- antiperovskite Sc3InN: PBE lattice parameter a 4.471 angstrom, mass density 4.901 g/cc, mean NN distance 2.420 angstrom, smallest first-neighbour distance of scandium 2.235 angstrom, largest Sc–ligand distance in the first coordination shell 2.235 angstrom; vs experimental value: a = 4.45 Å (powder)
- lanthanum aluminate (LaAlO3) (I4/mcm, tetragonal), +3% uniaxial deformation along [001]: PBE lattice parameter a 5.338 angstrom, cell length c 7.892 angstrom, mass density 6.318 g/cc, mean NN distance 2.048 angstrom, smallest first-neighbour distance of lanthanum 2.548 angstrom, largest La–ligand distance in the first coordination shell 2.927 angstrom; vs experimental value: unstrained LaAlO3 (pseudocubic perovskite, R-3c): density = 6.51 g/cm³ (single crystal, 298 K)
- ordered Si0.5Sn0.5 (Pmma, orthorhombic): r²SCAN (remark: doubtful: the k-mesh, or the interpolation on it, may be too coarse) density of electronic states g(E) within roughly 0.2 eV on either side of the Fermi level 0.354 states/eV per atom, average band velocity magnitude at E_F 10.69 10⁵ m/s
- cadmium manganese sulfide (CdMn3S4) (P-3m1, trigonal), under 1.5 GPa pressure: PBE cell volume per atom 17.4 Å3/atom
- YTaO4 (P-4m2): PBE (remark: doubtful) CBM effective mass 0.70 m_0
- sodium gallium sulfide (NaGaS2) (I4/mcm, tetragonal): GW (G0W0@PBE) theoretical smallest direct gap 4.185 eV
- Ga4O4TeSe (Cmmm, orthorhombic): LAK (remark: doubtful) density of electronic states g(E) within roughly 0.2 eV on either side of the Fermi level 0.181 states/eV per atom
- barium lead tin oxide (BaPbSn2O6) (P4/mmm, tetragonal): MACE-MPA-0 (machine-learned potential) cell volume per atom 14.3 Å3/atom
- CsKSiF6 (F-43m): HSE06@PBE theoretical smallest direct gap 9.431 eV
- intermetallic LiNi3Cu3Ga (Amm2, orthorhombic), at the lattice parameters of LiNi3Cu3Sn: r²SCAN density of electronic states g(E) within roughly 0.2 eV on either side of the Fermi level 0.552 states/eV per atom
- lutetium bismuth aluminum oxide (LuBiAl2O6) (R32, rhombohedral): PBE hole eff. mass (directional harmonic avg.) 1.221 m_0
- hafnium tantalum carbide (HfTa5C6) (P-3m1, trigonal): PBEsol enthalpy of formation -0.75 eV per atom
- SrHfRu2Si2 (P4mm): MACE-MPA-0 (machine-learned potential) elastic stiffness constant C44 26.98 GPa, VRH Poisson's ratio 0.301, longitudinal sound velocity v_l (polycrystalline) 4.459 km/s, polycrystalline transverse sound velocity 2.381 km/s, θ_D from the mean sound velocity 290.5 K
- rocksalt silver chloride, +1.5% uniaxial deformation along [110]: LDA energy relative to the unstrained structure 0.169 meV per atom, applied uniaxial stress (σ > 0 for tension) 0.190 GPa
- NiClBr, two-dimensional crystal: HSE06 (remark: doubtful) electron affinity χ 3.69 eV
- AlGa2PAs2 (Imm2, orthorhombic): PBEsol (remark: doubtful) CBM effective mass 0.08 m_0